First-principles data

## orthorhombic Ga<sub>3</sub>IrBa (Imma, No. 74)
r²SCAN results
energy of formation: -0.59 eV per atom

## orthorhombic RuCeC<sub>2</sub> (Amm2, No. 38)
r²SCAN results
volume: 14.1 Å³ per atom

## orthorhombic GaBeCuSe<sub>3</sub> (C222<sub>1</sub>, No. 20), temperature: 300
r²SCAN results
lattice thermal conductivity along c at 300 K by the Boltzmann equation in r2SCAN: 10.61 W/(m K)

## hexagonal AuSrAs (P6<sub>3</sub>/mmc, No. 194)
r²SCAN results
plasma frequency along a: 1.50 eV
plasma frequency along b: 1.50 eV
plasma frequency along c: 0.43 eV

## orthorhombic Cu<sub>4</sub>LaSr<sub>2</sub>O<sub>8</sub>(041) surface (Cmmm, No. 65)
r²SCAN results
surface energy: 0.88 J/m²

## GdY3V4O16 (C222)
r2SCAN+U results
energy of formation: -3.21 eV per atom

## orthorhombic Sb<sub>4</sub>Se<sub>3</sub> (Pnma, No. 62)
HSE06+D3 results
highest vibration at Γ, without the longitudinal shift, in HSE06: 225 cm⁻¹
scattering efficiency of the strongest Raman line above 50 cm⁻¹ in HSE06: 119643 10⁻⁹ per cm and steradian
share of the strongest Raman line in the spectrum's area, in HSE06: 51 %
scattering efficiency of all the Raman lines above 50 cm⁻¹, longitudinal ones aside, in HSE06: 234830 10⁻⁹ per cm and steradian
frequency of the strongest Raman line in HSE06: 170 cm⁻¹

## orthorhombic MoNb<sub>8</sub>(010) surface (Fmmm, No. 69)
r2SCAN+rVV10 results
work function: 3.71 eV

## triclinic VBiPbO<sub>5</sub> (P-1, No. 2)
AMSET without the carriers' screening of phonons (r2SCAN's bands fitted to HSE06's, with spin-orbit coupling) results
mobility of electrons at 900 K by AMSET: 0.0 cm²/(V s)
peak power factor with electrons at 900 K by AMSET: 0.9 μW/(cm K²)
Seebeck coefficient with 10¹⁹ electrons per cm³ at 900 K by AMSET: -598 μV/K
peak figure of merit with electrons at 900 K for an assumed lattice: 0.08
mobility of electrons at 900 K by AMSET along the second-best axis: 0.0 cm²/(V s)
rate at which polar phonons scatter electrons in the pure crystal at 900 K: 1564.2 per ps

## hafnon (hafnium silicate)
r2SCAN+rVV10 results
volume: 10.7 Å³ per atom
observed: volume = 10.73 Å³/atom (diffraction)

## trigonal scandium tellurate (P321, No. 150)
r2SCANh results
electronic permittivity: 3.82
lowest optical vibration at Γ: 119 cm⁻¹
highest vibration at Γ, with the longitudinal shift: 815 cm⁻¹

## alpha-sodium ferrite
r2SCAN+U results
shear modulus: 81 GPa
Young's modulus: 200 GPa

## orthorhombic ZnNaAs (Pnma, No. 62)
HSE results
calculated least direct gap: 1.05 eV
density: 4.62 g/cm³
energy above competing phases: 11 meV/atom

## monoclinic UMgPb<sub>2</sub>O<sub>6</sub> (P2<sub>1</sub>/c, No. 14)
HSE results
calculated band gap: 2.77 eV

## orthorhombic Ga<sub>3</sub>Zr<sub>4</sub>Ge (Pmm2, No. 25)
r²SCAN results
energy of formation: -0.79 eV per atom

## cubic Sc<sub>2</sub>MgO<sub>4</sub> (Fd-3m, No. 227)
r2SCAN, of the electrons alone, at long wavelengths results
birefringence: 0.000
refractive index: 1.927